DFT results

formula, symmetry, case, theory, remark, result, experiment
SiC, P-6m2, +2.4% biaxial strain in the (0001) plane, rev-vdW-DF2, without LO-TO splitting, highest-frequency Γ mode without LO–TO splitting 910 cm^-1, "unstrained SiC (3-layer polytype, F-43m): highest zone-centre phonon = 795 cm⁻¹ (Raman)"
Al3P2As, P3m1, "-3.6% equibiaxial strain in (0001), other strain components zero", GGA-PBEsol, -, static relative permittivity 10.5, -
Cu8O3S, P-42m, -, GGA-PBEsol, -, calculated E_g (direct) 0.682 eV, -
CdI2-type SnSe2, -, [11-20] axis strained uniaxially by +0.5%, LDA, -, E_strain 0.172 meV atom⁻¹; uniaxial stress σ (positive in tension) 0.449 GPa, -
β-Ge3N4, P63/m, started as P63/m, r2SCAN+rVV10, -, calculated E_g (direct) 2.509 eV, -
SnSSe, -, "nanosheet, in-plane strain: -1.6%, biaxial", GGA-PBE, -, calculated E_g (direct) 1.335 eV, -
AlInSc2N4, R-3m, -, GGA-PBEsol, -, elastic constant C13 102.9 GPa; elastic constant C33 422.8 GPa; elastic constant C44 107.1 GPa; isotropic Poisson ratio (VRH) 0.257; polycrystalline P-wave velocity 8.280 km/s; transverse elastic wave velocity in the polycrystal 4.736 km/s, -
Fe3RuSi4, R3, ε_biax = +0.5% in the (0001) plane, HSE, "doubtful: the k-points may have missed a band edge, or a crossing of bands", calculated energy gap 1.26 eV, -
Hg3STe2, P3m1, -, PET-OMat-S (machine-learned potential), -, elastic constant C44 12.18 GPa; isotropic Poisson ratio (VRH) 0.339; polycrystalline P-wave velocity 2.707 km/s; transverse elastic wave velocity in the polycrystal 1.335 km/s; elastic Debye temperature θ_D 138.3 K, -
cinnabar-type HgO, P3121, -, PBE+D4, -, volume per atom 16.9 Å³ per atom, HgO (Imm2): volume = 16.13 Å³/atom (diffraction)
Sn2ZrHfPb4O12, Amm2, ε_biax = +0.5% in the (100) plane, r²SCAN, doubtful: it includes the strain energy of another functional's geometry, E_strain 0.100 meV atom⁻¹, -
Fe, I4/mmm, [100] axis strained uniaxially by -1.6%, GGA-PBEsol, -, DOS within ~0.4 eV of E_F 1.268 states/eV per atom; largest single-site spin moment (m_max) 1.556 μB, "unstrained Fe (γ (fcc), Fm-3m): ordered moment = 0.7 μB (for Fe, approximate, metastable γ-Fe at low temperature)"
stannite SnCdCu2S4, -, -, PBEsol+D3, -, volume per atom 20.5 Å³ per atom, -
WMoS2Se2, Cm, "+1.5% biaxial strain in the (100) plane, other dimensions held", LDA, -, orientationally averaged effective hole mass (harmonic average) 0.742 m₀, -
KO3Br, R3m, -, rVV10, -, electron band mass 0.65 m₀, -
rutile TiO2, -, -, WC, without LO-TO splitting, highest-frequency Γ mode without LO–TO splitting 803 cm^-1, "highest zone-centre phonon = 24.78 THz (rutile, B2g mode, Raman scattering)"
Bi2Mg2Ba, P-3m1, [0001] axis strained uniaxially by -1.2%, PET-OMat-S (machine-learned potential), without LO-TO splitting, highest-frequency Γ mode without LO–TO splitting 222 cm^-1, -
CrWTaC, P-3m1, [0001] axis strained uniaxially by -1.2%, r²SCAN, -, DOS within ~0.2 eV of E_F 0.710 states/eV per atom, -
Cd2SSe, P-4m2, -, GGA-PBE, -, volume per atom 28.0 Å³ per atom, -
Re2SSe3, -, nanosheet, PBEsol+SOC, doubtful, work function Φ 4.45 eV, -
InGaTe2, I222, at 1 GPa, r²SCAN, -, unit-cell parameter a 6.939 angstrom; unit-cell edge length b 8.251 angstrom; lattice parameter c 8.343 angstrom; ρ_calc 6.115 g/cc; average nearest-neighbor distance 2.871 angstrom; shortest Ga nearest-neighbour distance 2.654 angstrom, -
HfBe5, P6/mmm, -, PET-OMAD-S (machine-learned potential), -, incompressibility 118 GPa, -
RhCu, Pmma, -, GGA-PBE, -, DOS within ~0.2 eV of E_F 1.247 states/eV per atom; Fermi-surface average of v_F 2.636 10⁵ m/s; DOS spin polarization near E_F -13.98 %; largest single-site spin moment (m_max) 0.664 μB, -
SnFeNa, P63/mmc, -, RPBE, not the ground state; doubtful: it includes the strain energy of another functional's geometry, formation energy per atom 0.30 eV per atom, -